Computed values

LaYAu2 [P4/mmm, tetragonal] by DFT (r2SCAN) => average volume per atom 24.8 Å³/atom
ThPd2Si2 [I4/mmm] by DFT (r2SCAN) => average volume per atom 17.9 Å³/atom
Cs3Ca2Br4Cl3 [Immm, orthorhombic] by r²SCAN+rVV10 => average volume per atom 36.0 Å³/atom
SrCaGaSn [Amm2, orthorhombic] by DFT (r2SCAN) => average volume per atom 30.7 Å³/atom
Mg2ZrCu [P4mm, tetragonal] by DFT (r2SCAN) => average volume per atom 19.5 Å³/atom
Ba2Au6SnSb [C2/m] by DFT (r2SCAN) => average volume per atom 26.8 Å³/atom
CoNiPt2 [Pmmm, orthorhombic] by DFT (r2SCAN) => average volume per atom 13.2 Å³/atom
ScNbMo14 [Cmmm] by DFT (r2SCAN) => average volume per atom 16.0 Å³/atom
Sr2AgIn4Al3 [P-4m2] by DFT (r2SCAN) => average volume per atom 25.2 Å³/atom
barium zincate (BaZnO2) [R-3m, rhombohedral] by DFT (r2SCAN) => average volume per atom 22.2 Å³/atom [observed: BaZnO2 (P3121): volume = 17.00 Å³/atom (diffraction)]
TiTa3Ge2C2 [P3m1, trigonal] by DFT (r2SCAN) => average volume per atom 13.9 Å³/atom
ScZrTi [P-6m2] by DFT (r2SCAN) => average volume per atom 21.4 Å³/atom